Computed values

VO in Pm-3m, on the lattice of NbO by LDA => density of states within about 0.2 eV of the Fermi level 0.807 states/eV per atom, largest spin moment on one atom 0.000 μB
BaLi5 in P6/mmm by r2SCAN => density of states within about 0.2 eV of the Fermi level 0.796 states/eV per atom, shear modulus (Hill average) 4.38 GPa, Young's modulus (Hill average) 11.70 GPa, elastic constant C11 17.15 GPa, elastic constant C12 8.64 GPa, elastic constant C13 9.89 GPa
D022 TaAl<sub>3</sub> by WC => density of states within about 0.2 eV of the Fermi level 0.147 states/eV per atom
TaC in P-62m, on the lattice of TaN by PBEsol => density of states within about 0.2 eV of the Fermi level 0.645 states/eV per atom, Drude plasma energy (mean over directions) 3.261 eV, Drude plasma energy (in the basal plane) 3.245 eV, Drude plasma energy (along c) 3.292 eV, resistivity times mean free path, ρλ (mean over directions) 10.78 10⁻¹⁶ Ω m², resistivity times mean free path, ρλ (in the basal plane) 11.84 10⁻¹⁶ Ω m²; vs experimental value: unstrained TaC (Fm-3m): plasma energy 7.9 eV (fit to optical phase data)
B2 CoAl by PBEsol => density of states within about 0.2 eV of the Fermi level 0.420 states/eV per atom, mean Fermi velocity 3.211 10⁵ m/s, Drude plasma energy (mean over directions) 4.045 eV, resistivity times mean free path, ρλ (mean over directions) 16.96 10⁻¹⁶ Ω m²
cubic AuZn<sub>2</sub> in Fm-3m, #225 by r2SCAN => density of states within about 0.2 eV of the Fermi level 0.347 states/eV per atom, mean Fermi velocity 11.77 10⁵ m/s, Drude plasma energy (mean over directions) 8.793 eV, resistivity times mean free path, ρλ (mean over directions) 8.286 10⁻¹⁶ Ω m²
trigonal CuTiS<sub>2</sub> in P-3m1, #164 by PBEsol => density of states within about 0.2 eV of the Fermi level 0.605 states/eV per atom, mean Fermi velocity 3.503 10⁵ m/s, Drude plasma energy (mean over directions) 4.051 eV, Drude plasma energy (in the basal plane) 4.670 eV, Drude plasma energy (along c) 2.367 eV, resistivity times mean free path, ρλ (mean over directions) 11.99 10⁻¹⁶ Ω m²
AgCuSn3 in P3m1 by AM05 => density of states within about 0.2 eV of the Fermi level 0.406 states/eV per atom
Mo in Im-3m, at 5 GPa by PW91+SOC => density of states within about 0.2 eV of the Fermi level 0.620 states/eV per atom, mean Fermi velocity 8.077 10⁵ m/s
tetragonal LaC<sub>2</sub>, under biaxial strain of +2.4% in the (001) plane by LDA => density of states within about 0.2 eV of the Fermi level 0.341 states/eV per atom, mean Fermi velocity 7.302 10⁵ m/s, energy relative to the unstrained cell 11.56 meV/atom, mean in-plane stress, positive in tension 5.247 GPa
MoRu2Al in Fm-3m by PBEsol (remark: doubtful: the average over energy may be far from the value at the Fermi level itself, and can even change the other way) => density of states within about 0.2 eV of the Fermi level 1.115 states/eV per atom
hexagonal CdTe in P6<sub>3</sub>/mmc, #194 by LAK => density of states within about 0.2 eV of the Fermi level 0.219 states/eV per atom, mean Fermi velocity 3.251 10⁵ m/s, energy relative to the zinc blende structure 262.6 meV/atom
LaCuAs2 in P4/nmm by PBEsol => density of states within about 0.2 eV of the Fermi level 0.259 states/eV per atom
rock-salt ZrN in Fm-3m, -3% biaxial strain in the (001) plane, other dimensions held by r2SCAN => density of states within about 0.2 eV of the Fermi level 0.303 states/eV per atom, mean Fermi velocity 10.81 10⁵ m/s, Drude plasma energy (mean over directions) 9.356 eV, Drude plasma energy (in the basal plane) 9.470 eV, Drude plasma energy (along c) 9.124 eV, resistivity times mean free path, ρλ (mean over directions) 6.389 10⁻¹⁶ Ω m²; vs experimental value: ZrN (Fm-3m): plasma energy 8.08 eV (film, Drude-Lorentz fit to a published dielectric function), plasma energy 8.07 eV (film, 295 K, Drude-Lorentz fit to published optical spectra)
TiWSi in P3m1 by PBE => density of states within about 0.2 eV of the Fermi level 0.570 states/eV per atom, mean Fermi velocity 2.173 10⁵ m/s
W in Im-3m, +2% biaxial strain in the (111) plane, other dimensions held by LDA => density of states within about 0.2 eV of the Fermi level 0.476 states/eV per atom, mean Fermi velocity 7.981 10⁵ m/s, Drude plasma energy (mean over directions) 7.671 eV, Drude plasma energy (in the basal plane) 7.625 eV, Drude plasma energy (along c) 7.763 eV, resistivity times mean free path, ρλ (mean over directions) 8.050 10⁻¹⁶ Ω m²; vs experimental value: W (Im-3m): product of resistivity and mean free path 10.1 10⁻¹⁶ Ω m² (film, by Fuchs' model, Fuchs-Sondheimer fit of resistivity against thickness); unstrained W (Im-3m): plasma energy 6.2 eV (295 K, Drude fit), plasma energy 7 eV (infrared surface-wave interferometry)
fluorite-type PtGa<sub>2</sub> in Fm-3m, #225 by PBEsol => density of states within about 0.2 eV of the Fermi level 0.381 states/eV per atom, mean Fermi velocity 10.59 10⁵ m/s, Drude plasma energy (mean over directions) 8.260 eV, resistivity times mean free path, ρλ (mean over directions) 8.077 10⁻¹⁶ Ω m²
hcp Ti, P = 5 GPa by PBE => density of states within about 0.2 eV of the Fermi level 1.040 states/eV per atom, mean Fermi velocity 2.656 10⁵ m/s
cubic TaWNbRu in F-43m, #216 by PBE => density of states within about 0.2 eV of the Fermi level 0.500 states/eV per atom, mean Fermi velocity 3.334 10⁵ m/s
trigonal Cu<sub>2</sub>Al<sub>3</sub> in P-3m1, #164, under biaxial strain of +1% in the (0001) plane by WC => density of states within about 0.2 eV of the Fermi level 0.263 states/eV per atom
orthorhombic MoAg<sub>2</sub> in Immm, #71 by MS2 => density of states within about 0.2 eV of the Fermi level 0.711 states/eV per atom, mean Fermi velocity 3.764 10⁵ m/s, spin polarisation near the Fermi level 14.43 %, largest spin moment on one atom 0.630 μB
orthorhombic NiB in Cmcm, #63, under biaxial strain of +2% in the (001) plane by LDA (VWN) => density of states within about 0.2 eV of the Fermi level 0.296 states/eV per atom, mean Fermi velocity 4.405 10⁵ m/s
B2 ZrRu in Pm-3m by PBEsol+SOC => density of states within about 0.2 eV of the Fermi level 0.310 states/eV per atom, mean Fermi velocity 6.947 10⁵ m/s
Al in Fm-3m, at 10 GPa by r2SCAN => density of states within about 0.2 eV of the Fermi level 0.312 states/eV per atom, mean Fermi velocity 15.85 10⁵ m/s
cubic CuAu<sub>3</sub> in Pm-3m, #221 by PBEsol (remark: doubtful) => density of states within about 0.2 eV of the Fermi level 0.320 states/eV per atom
B2 CaCd by r2SCAN => density of states within about 0.2 eV of the Fermi level 0.599 states/eV per atom, mean Fermi velocity 7.875 10⁵ m/s, Drude plasma energy (mean over directions) 6.489 eV, resistivity times mean free path, ρλ (mean over directions) 10.57 10⁻¹⁶ Ω m²
tetragonal NbRuRhCu in P4mm, #99 by r²SCAN+D3(BJ) => density of states within about 0.2 eV of the Fermi level 0.384 states/eV per atom, mean Fermi velocity 4.515 10⁵ m/s
tetragonal RuO<sub>2</sub> in P4<sub>2</sub>/mnm, #136, uniaxial [110] strain of +1.5% by r2SCAN => density of states within about 0.2 eV of the Fermi level 0.508 states/eV per atom, Drude plasma energy (mean over directions) 3.458 eV, resistivity times mean free path, ρλ (mean over directions) 13.41 10⁻¹⁶ Ω m², energy relative to the unstrained cell 3.258 meV/atom, uniaxial stress, positive in tension 6.649 GPa; vs experimental value: unstrained RuO2 (P42/mnm): plasma energy 5.22 eV (Drude term of Drude-Lorentz fit, bulk)
Cu by r2SCAN => density of states within about 0.2 eV of the Fermi level 0.284 states/eV per atom, mean Fermi velocity 11.51 10⁵ m/s
purple plague (AuAl2) in Fm-3m by WC => density of states within about 0.2 eV of the Fermi level 0.303 states/eV per atom, mean Fermi velocity 10.88 10⁵ m/s
trigonal Ni<sub>2</sub>Ga<sub>3</sub> in P-3m1, #164, under biaxial strain of -1% in the (0001) plane by r2SCAN => density of states within about 0.2 eV of the Fermi level 0.252 states/eV per atom, Drude plasma energy (mean over directions) 5.552 eV, Drude plasma energy (in the basal plane) 5.980 eV, Drude plasma energy (along c) 4.579 eV, resistivity times mean free path, ρλ (mean over directions) 13.35 10⁻¹⁶ Ω m², resistivity times mean free path, ρλ (in the basal plane) 11.65 10⁻¹⁶ Ω m²
trigonal Nb<sub>2</sub>Si in P-3m1, #164 by PBEsol => density of states within about 0.2 eV of the Fermi level 0.524 states/eV per atom, mean Fermi velocity 5.721 10⁵ m/s, shear modulus (Hill average) 43.25 GPa, Young's modulus (Hill average) 119.1 GPa, elastic constant C11 214.7 GPa, elastic constant C12 110.6 GPa